Calculated properties

Within SevenNet-l3i5 (machine-learned potential), double perovskite BiCl₆Cs₂Cu (P = 8 GPa) (remark: without LO-TO splitting) is found to have a highest Γ-point phonon frequency of 349 cm⁻¹.
HfO₈W₃ [P2/m] was studied in PET-OMAD-S (machine-learned potential) (remark: without LO-TO splitting), where its highest Γ-point phonon frequency equals 723 cm⁻¹.
AlAs₂Ga₂P [P3m1] ((112̄0)-plane biaxial strain: -1.5%) was studied in r2SCAN (remark: without LO-TO splitting), where its highest Γ-point phonon frequency equals 430 cm⁻¹.
Within rev-vdW-DF2, a 2D sheet of MoSe₄W (remark: without LO-TO splitting) is found to have a highest Γ-point phonon frequency of 333 cm⁻¹.
Within PET-MAD-S 1.6 (machine-learned potential), Mo₅N₈W₃ [Cm] (remark: without LO-TO splitting) is found to have a highest Γ-point phonon frequency of 599 cm⁻¹.
Within PET-OMat-S (machine-learned potential), Cd2PCl [P3m1] (remark: without LO-TO splitting) is found to have a highest Γ-point phonon frequency of 291 cm⁻¹.
Experimentally, CeO2 (Fm-3m) has a highest zone-centre phonon of 464 cm⁻¹ (cubic fluorite, ceramic, 300 K, Raman scattering). cubic CeO₂ was studied in r2SCAN (remark: without LO-TO splitting), where its highest Γ-point phonon frequency equals 435 cm⁻¹.
Within PBE, FeSi-type RuSi (uniaxially strained by +1.5% along [111]) (remark: without LO-TO splitting) is found to have a highest Γ-point phonon frequency of 434 cm⁻¹.